Calculated properties

When GaV4S8 (F-43m) is calculated with LDA, the elastic constant C33 is 160 GPa, the elastic constant C44 is 62.2 GPa and the elastic constant C66 is 62.2 GPa. When layered LiCoO2 (structure from r2SCAN with a Hubbard U correction) is calculated with LC-ωPBE, the calculated least direct gap is 9.70 eV. When V2GeC (P63/mmc) is calculated with MS2 (remark: the same as without the splitting, since it is a metal in MS2), the highest phonon at Γ with LO-TO splitting is 679 cm⁻¹. We ran r2SCAN+rVV10 on CuAl2-type Mn2B and found that its magnetic moment is 0.0 μB per atom. When calciotantite (CaTa4O11) is calculated with rev-vdW-DF2, the volume is 13 Å³ per atom. When it is measured, the volume is 12.84 Å³/atom (diffraction). We ran r2SCAN+rVV10 on antifluorite Be2C and found that its calculated band gap is 1.5 eV. When matlockite-type BaClF (P4/nmm) is calculated with revPBE, the longitudinal speed of sound is 3.62 km/s, the transverse speed of sound is 1.91 km/s and the Debye temperature is 217 K. We ran OFR2 on Nb and found that its elastic constant C33 is 250 GPa, its elastic constant C44 is 18.6 GPa and its elastic constant C66 is 18.6 GPa. When it is measured, the C44 is 28.73 GPa (bcc, single crystal, 300 K).